Simulation summary

Calculations on chalcopyrite zinc germanium diarsenide with DFT (PBE) yield an a-axis lattice constant of 5.754 Å and a cell parameter along the c axis of 11.370 Å. In the lab, ZnGeAs2 (I-42d) shows a = 5.672, c = 11.153 Å (chalcopyrite, 298 K).
With DD-RSH-CAM with spin-orbit coupling, we obtain for α-Cd3P2 in P42/nmc (on the r2SCAN structure) a calculated E_gap of 0.58 eV. In experiments on it, the band gap is 0.55 eV (tetragonal, low (cryogenic) temperature).
With rVV10, we obtain for Al2Li3 in R-3m, #166 an a-axis lattice constant of 4.449 Å and a cell parameter along the c axis of 13.991 Å. In the lab, it shows a = 4.508, c = 14.259 Å.
Calculations on GdCd4O(BO3)3 in Cm with optB88-vdW yield an a-axis lattice constant of 7.975 Å, a unit-cell edge length b of 15.818 Å, a cell parameter along the c axis of 3.540 Å and a β of 99.95 deg.
With vdW-DF-cx, we obtain for K2B4O7 (dipotassium tetraborate) in P-1, #2 a ΔHf of -2.47 eV per atom. When K2B4O7 (phase not stated) is measured, the formation enthalpy is -796.9 kcal/mol, or -2.658 eV/atom (polycrystal, 298 K, solution calorimetry).
With BEEF-vdW, we obtain for NaCl-type ytterbium(III) phosphide a total magnetic moment per atom of 0.00 μB/atom.
With vdW-DF-cx, we obtain for wurtzite InN in P63mc an elastic modulus C33 of 216 GPa, an elastic modulus C44 of 45.7 GPa and an elastic modulus C66 of 51.9 GPa. In the lab, InN (P63mc) shows a C33 of 265 GPa (film, grazing-incidence inelastic x-ray scattering), a C44 of 55 GPa (film, grazing-incidence inelastic x-ray scattering) and a C66 of 58 GPa (film, grazing-incidence inelastic x-ray scattering).
Calculations on α-ditantalum carbide in P-3m1, #164 with r2SCAN+D4 yield an a-axis lattice constant of 3.107 Å and a cell parameter along the c axis of 4.936 Å. As measured, it has a = 3.094, c = 4.918 Å.
With BLYP, we obtain for double perovskite NbAlCa2O6 an a-axis lattice constant of 5.437 Å, a unit-cell edge length b of 5.521 Å, a cell parameter along the c axis of 9.438 Å and a β of 125.05 deg. When NbAlCa2O6 (P21/c) is measured, a = 5.374, b = 5.414 Å (X-ray powder diffraction, on the paper's own axes).
Calculations on cubic V4GaS8 with DFT (PBEsol) yield a volume of 16.6 Å^3/atom. Experimentally, it has a volume of 17.34 Å³/atom (diffraction).
With PBE+D3, we obtain for thenardite (Na2SO4) in Fddd a volume of 12.6 Å^3/atom. Experimentally, it has a volume of 12.67 Å³/atom (diffraction).
With DFT-LDA, we obtain for EuMnO3 in Pnma a total magnetic moment per atom of 0.72 μB/atom.
With HSEsol, we obtain for Ba3Ho2P4S16 in Pbcn an a-axis lattice constant of 18.974 Å, a unit-cell edge length b of 10.213 Å and a cell parameter along the c axis of 12.518 Å. Experiment gives Ba3Ho2P4S16 (Pbcn) a = 19.088, b = 10.248, c = 12.565 Å (293 K, diffraction, on the paper's own axes).
With DFT (PBEsol), we obtain for Ni2ZrAl in Fm-3m an a-axis lattice constant of 6.058 Å. In the lab, Ni2ZrAl (Fm-3m) shows a = 6.12 Å.
With r2SCANh, we obtain for rock-salt europium monoselenide a calculated E_gap of 0.30 eV. Experiment gives it an optical gap of 1.78 eV (rock-salt, 300 K).
With HSE06+D3, we obtain for hcp Y in P63/mmc an a-axis lattice constant of 3.580 Å and a cell parameter along the c axis of 5.721 Å. As measured, it has a = 3.663 Å (hcp, 293 K).
With BLYP, we obtain for α-V2O5 in Pmmn (remark: it relaxed far from the starting structure) an a-axis lattice constant of 3.597 Å, a unit-cell edge length b of 11.529 Å and a cell parameter along the c axis of 5.567 Å. Measurements on it find a = 11.512, b = 4.371, c = 3.564 Å (alpha, orthorhombic layered, Pmnm setting, X-ray diffraction, on the paper's own axes).
Calculations on BaGa4Se7 in Pc with r2SCAN+D4 yield a ΔHf of -1.03 eV per atom.
Calculations on Ti3SiC2 in P63/mmc with r2SCAN meta-GGA yield an a-axis lattice constant of 3.068 Å and a cell parameter along the c axis of 17.676 Å. Experimentally, it has a = 3.07, c = 17.67 Å.
With HSE06 hybrid DFT, we obtain for eta-carbide-type Ni2Ti4O an orientation-averaged shear modulus G of 110 GPa, a Young's modulus (isotropic average) of 272 GPa, a Poisson's ratio (polycrystalline average) of 0.239, an elastic modulus C11 of 312 GPa, an elastic modulus C12 of 104 GPa and an elastic modulus C13 of 104 GPa. When Ni2Ti4O (phase not stated) is measured, the Young's modulus is 261.9 GPa (reaction phase in brazed joint, nanoindentation).
With DFT-LDA, we obtain for rock-salt LaP in Fm-3m an a-axis lattice constant of 5.939 Å. As measured, it has a = 6.01 Å (rock-salt).
With rev-vdW-DF2, under hydrostatic pressure, we obtain for Mn3O4 (manganomanganic oxide) in I4_1/amd, #141 a compression modulus of 125 GPa. When Mn3O4 (I41/amd) is measured, the bulk modulus is 134 GPa (tetragonal spinel, powder, high-pressure XRD).
Calculations on schreibersite (triiron phosphide) with HSE06 hybrid DFT yield a volume of 12.6 Å^3/atom.
With HSEsol, we obtain for columbite cobalt(II) niobate (remark: of the electrons alone, at long wavelengths) a refr. index of 2.24 and a birefringence Δn of 0.116.